[PBE] Ba6GeN2Te (P-6m2), +1% biaxial strain in the (0001) plane: atomic volume = 34.5 Å³ per atom
[PET-MAD-S 1.6 (machine-learned potential)] Zn5Pt5Li2 (Cmm2), -1.5% biaxial strain in the (001) plane: atomic volume = 16.3 Å³ per atom
[PBE] Li2HfF6 (lithium hexafluorohafnate) (P-31m): atomic volume = 11.4 Å³ per atom [expt.: volume = 11.06 Å³/atom (293 K, diffraction)]
[PW91] ScAlO3 (scandium aluminate) (C2/c): atomic volume = 9.7 Å³ per atom [expt.: ScAlO3 (Pnma): volume = 9.30 Å³/atom (293 K, diffraction)]